- ZnGa2SiAs4 (I-42m), -2% biaxial strain in the (100) plane: PET-OMAD-S (machine-learned potential) ΔE vs. the undeformed cell 6.031 meV per atom, average in-plane normal stress (+ tensile, − compressive) -2.238 GPa
- In2Ga2AlP5 (Imm2): GFN1-xTB (tight binding) (remark: without LO-TO splitting) highest Γ-point phonon frequency 391 cm-1
- Ca2CdBi2 (Cmc21): r2SCAN (remark: without LO-TO splitting) highest Γ-point phonon frequency 213 cm-1
- cubic perovskite CsHgF3, -1.2% biaxial strain in the (111) plane: GLLB-SC (remark: doubtful) harmonic average of the effective mass of holes over crystal directions 0.787 m_e
- CaFeMnP2 (I-4m2): LDA DOS within ~0.2 eV of EF 0.892 states/eV per atom
- MnSiO3 (R-3), on the lattice of MnGeO3: HSE06 wavenumber of the lowest-lying optical phonon at the Brillouin zone centre (negative if imaginary) 139.6 cm-1
- Li3Tl (Fm-3m), at 3 GPa: SCAN V/N 16.2 Å^3/atom; vs expt.: Li3Tl (Fm-3m) at ambient pressure: volume = 18.55 Å³/atom (diffraction)
- Mo8CrW (P-1): r2SCAN-L (remark: doubtful: it includes the strain energy of another functional's geometry) formation energy referenced to the I4/m phases of Mo4Cr and Mo4W 7.157 meV per atom
- Zr4CN3 (R-3m), at 3 GPa: r2SCAN (V − V0)/V0 -1.155 %
- C15 NbCr2 (Fd-3m), +0.5% biaxial strain in the (001) plane: PBEsol wavenumber of the lowest-lying optical phonon at the Brillouin zone centre (negative if imaginary) 192.8 cm-1
- SnCdS2 (C2): PBEsol electron effective mass 0.29 m_e
- Cu6SnWSe8 (F-43m): r2SCAN calculated electronic band gap 0.37 eV
- SrCu3O4 (Cmmm): r2SCAN wavenumber of the lowest-lying optical phonon at the Brillouin zone centre (negative if imaginary) 123.1 cm-1
- Mg4Zn3O7 (I4/mmm): LDA calculated minimum direct band gap 2.917 eV
- Ba3SrO8 (Imm2): PBEsol V/N 19.4 Å^3/atom
- NaLi2Nb3O6 (Cm): r2SCAN+rVV10 formation energy from the elements -2.56 eV/atom